Simulation summary

TiMoSTe3 in #156; SevenNet-0 (machine-learned potential) (remark: doubtful: it includes the strain energy of another functional's geometry); ΔEf -0.7 eV atom⁻¹
Mg3SeTe2 in Imm2, +3% uniaxial strain along [100]; PET-MAD-S 1.6 (machine-learned potential); elastic strain energy 3.041 meV atom⁻¹; applied uniaxial stress (σ > 0 for tension) 1.071 GPa
cubic perovskite cesium tin tribromide; r2SCAN; unit cell dimension a 5.842 Å; calculated density 4.093 g cm⁻³; ⟨dNN⟩ 3.163 Å; minimum distance from Cs to its nearest neighbors 4.131 Å; distance from cesium to the furthest atom in its first coordination sphere 4.131 Å [expt.: a = 5.803 Å (cubic perovskite, 300 K, powder XRD)]
Cd3CSe in #47; LDA; density of states N(E) averaged over approximately EF ± 0.2 eV 0.142 states/eV per atom
Ti3CN2 in #15; PBEsol; ΔEf -1.6 eV atom⁻¹
Cd2PbSnS4 in #65; PET-OMAD-S (machine-learned potential); ΔEf -0.5 eV atom⁻¹
AgPbAs in #131; r2SCAN; density of states N(E) averaged over approximately EF ± 0.2 eV 0.226 states/eV per atom
Co2Pd3Ni3Ge8 in #6, (100) in-plane biaxial strain of +0.8%; PBEsol; density of states N(E) averaged over approximately EF ± 0.4 eV 0.397 states/eV per atom
AgCuAu2Sn2 in #71, +1.5% [001] uniaxial strain; PBE+D3(BJ); density of states N(E) averaged over approximately EF ± 0.2 eV 0.340 states/eV per atom
MgHgBe3S5 in #160; PBEsol; average electron effective mass 0.33 mₑ
Cs2SnBr3I3 in #42, (001) in-plane biaxial strain of +2.25%; PBE; unit cell dimension a 11.86 Å; b-axis lattice constant 11.99 Å; c 11.51 Å; calculated density 4.081 g cm⁻³; ⟨dNN⟩ 3.069 Å; minimum distance from I to its nearest neighbors 2.894 Å
SrCaTi2O6 in P4mm, on the lattice of SrPbTi2O6; PBEsol; ⟨dNN⟩ 2.032 Å; ⟨dNN⟩ (Ca site, 12-fold coordination) 2.762 Å
ordered Si0.5Ge0.5O2 in #65; SCAN; calculated minimum direct band gap 3.783 eV
ZrSSe, sheet; revTPSS; ionization potential (IP) 6.0 eV
CsPbBrI2 perovskite in #123; PBE; calculated minimum direct band gap 1.426 eV
marcasite-type OsP2 in Pnnm, +2% uniaxial strain along [100]; GW (G₀W₀@PBE); calculated bandgap energy 0.9 eV [expt.: unstrained OsP2 (C18, Pnnm): band gap 1.2 eV]